Calculated properties

When frankdicksonite (BaF<sub>2</sub>) is calculated with rev-vdW-DF2, the atomic volume is 20.1 A^3/atom. In experiments on it, the volume is 19.86 Å³/atom (diffraction).

When TaW4CN4 (P-6m2) (+2% biaxial strain in the (0001) plane) is calculated with PBE, the atomic volume is 10.8 A^3/atom.

When TaRuO4 (Cmmm) is calculated with PBE, the atomic volume is 11.5 A^3/atom.

When TaSi5Ge6 (Pmm2) is calculated with PBEsol, the atomic volume is 21.9 A^3/atom.

We ran PBEsol on CuAl (R-3m) (-2% isotropic strain within the (0001) plane) and found that its atomic volume is 12.9 A^3/atom. When unstrained CuAl (C2/m) is measured, the volume is 14.03 Å³/atom (diffraction).

When zinc-blende AlAs (F-43m) (external pressure of 4 GPa) is calculated with GFN1-xTB (tight binding), the atomic volume is 20.6 A^3/atom. As measured, AlAs (F-43m) at ambient pressure has a volume of 22.67 Å³/atom (diffraction).

We ran PBEsol on Ti<sub>7</sub>ZrSi<sub>8</sub> (Pmmm) and found that its atomic volume is 14.5 A^3/atom.

When Mo<sub>2</sub>VTaP<sub>4</sub> (Pmm2) is calculated with PBEsol, the atomic volume is 14.2 A^3/atom.

When Al<sub>2</sub>InBP<sub>4</sub> (P3m1) is calculated with r2SCAN, the atomic volume is 19.5 A^3/atom.

We ran Stillinger-Weber (force field) on zinc-blende ZnSe (-1.5% isotropic strain within the (001) plane) and found that its atomic volume is 22.4 A^3/atom. Measurements on unstrained ZnSe (F-43m) find a volume of 22.76 Å³/atom (diffraction).

We ran Tersoff (force field) on Ge<sub>5</sub>Si<sub>7</sub> (P3m1) and found that its atomic volume is 21.1 A^3/atom.

When Al<sub>7</sub>Ni<sub>5</sub>Co<sub>2</sub> (P2/m) (+1.2% isotropic strain within the (010) plane) is calculated with MACE-MPA-0 (machine-learned potential), the atomic volume is 12.0 A^3/atom.

When cubic perovskite TiBaO<sub>3</sub> (-3% isotropic strain within the (110) plane) is calculated with CHGNet 0.3.0 (machine-learned potential), the atomic volume is 12.7 A^3/atom. In experiments on unstrained TiBaO3 (Pm-3m), the volume is 13.14 Å³/atom (298 K, diffraction).

We ran SevenNet-l3i5 (machine-learned potential) on HgCs<sub>2</sub>GeBr<sub>6</sub> (P4/mmm) and found that its atomic volume is 36.2 A^3/atom.

When BaScIr6Si4 (P6/mmm) (at 12 GPa) is calculated with PBEsol, the atomic volume is 15.6 A^3/atom.

We ran PET-OMAD-S (machine-learned potential) on AlGa (R-3m) and found that its atomic volume is 16.7 A^3/atom.